LaMn2Ge2 (I4/mmm): calculated and measured properties

Lattice constant c
- expt.: 10.985 Å (ThCr2Si2 type, powder, X-ray diffraction)
- expt.: 10.981 Å (ThCr2Si2-type tetragonal, 300 K, powder XRD)
- expt.: 10.95 Å (single crystal, X-ray diffraction)
- calculated, GGA-PBE: 11.13 Å
- calculated, GGA-PBEsol: 10.91 Å

Lattice constant a
- expt.: 4.196 Å (ThCr2Si2-type tetragonal, 300 K, powder XRD)
- expt.: 4.198 Å (ThCr2Si2 type, powder, X-ray diffraction)
- calculated, GGA-PBEsol: 4.001 Å
- calculated, GGA-PBE: 4.056 Å

Net moment
- expt.: 0.6 μB (saturation moment per atom, ThCr2Si2 type, powder, 4.2 K, at 20 kOe, Faraday method)
- expt.: 0.62 μB (saturation moment per atom, single crystal, 0 K, magnetization)
- expt.: 0.624 μB (saturation moment per atom, single crystal, 10 K, SQUID magnetometry)
- calculated, r2SCAN+rVV10: 0 μB/atom
- calculated, TPSS: 0.844 μB/atom
- calculated, GGA-PBE: 0.809 μB/atom
- calculated, AM05: 0.755 μB/atom
- calculated, rSCAN: 1.302 μB/atom
- calculated, LDA: 0.71 μB/atom
- calculated, GGA-PBEsol: 0.766 μB/atom
- calculated, r²SCAN: 0 μB/atom
- calculated, WC: 0.826 μB/atom